[r²SCAN] tetragonal ordered Ga0.5Al0.5Sb (110) surface (space group I-42d): ionization energy = 4.89 eV
[r²SCAN] triclinic YSbSi2As8Te6 (space group P-1): shear modulus = 8 GPa, Young's modulus = 22 GPa
[r²SCAN+rVV10] rhombohedral PdGeTe3 (space group R-3m): bulk modulus = 42 GPa
[r²SCAN0] monoclinic Sc5CdLu5SiO18 (space group Pc): volume = 12.4 Å³ per atom
[r²SCAN] monoclinic tungstic oxide (space group P21/c): volume = 13.3 Å³ per atom; vs experiment: WO3 (P4/nmm): volume 13.83 Å³/atom (diffraction)
[r²SCAN] orthorhombic Fe3Mn2GeSi2 (space group Cmcm), hydrogen at an interstitial site (H_i): binding energy of one added H atom = -0.03 eV, volume that one added H atom takes up = 1.1 Å³, change of the cell's net moment with one H atom added = -0.03 μB, net moment lost on adding one H atom = 0.03 μB
[r²SCANh] Bi23CuAl8O48 (space group P1): theoretical band gap with spin-orbit coupling = 1.64 eV, density = 7.93 g/cm³, energy above competing phases = 76 meV/atom
[an estimate of Ce³⁺'s light (r²SCAN+U ΔSCF and a learned potential's force constants)] orthorhombic AlLaSr2O5 (space group Ima2): estimated Stokes shift of Ce³⁺ = 0.32 eV, estimated width of each of Ce³⁺'s two emission bands at 300 K = 232 meV
[r²SCAN] monoclinic Re2WBa2O12 (space group P21): theoretical band gap = 3.46 eV
[r²SCAN+rVV10] monoclinic Ga4ZnCo2Ge (111) surface (space group P2), NSP calculation: surface energy = 1.23 J/m²
[GGA-PBEsol] cubic Cr4AlAgTe8 (space group F-43m): formation energy = -0.16 eV per atom
[r²SCAN] monoclinic Co2ZrLuSi2 (space group P21/m): bulk modulus = 141 GPa
[HSE06] hexagonal ordered MgSe0.8125S0.1875 (space group P63/mmc): theoretical band gap = 3.47 eV
[HSE06] ZnAl2Te4 (space group Ama2): volume = 31.1 Å³ per atom
[DD-r²SCANH with spin-orbit coupling] MgHgSi2P4 (space group I-4): excess of the least direct gap over the band gap by DD-r2SCANH = 0.02 eV
[HSE06+D3] B6P (space group R-3m): theoretical band gap = 3.29 eV; vs experiment: band gap 3.3 eV (boron carbide type, 300 K, indirect, E perpendicular to c, optical absorption)